Calculated properties

formula, symmetry, case, theory, atomic volume [Å3/atom], measured
CrB4, Immm, +0.8% biaxial strain in the (001) plane, r2SCAN+rVV10, 7.4, "unstrained CrB4 (Immm): volume 7.48 Å³/atom (293 K, diffraction)"
BaRu₂Cd, "R-3m, #166", -, DFT (LDA), 24.7, -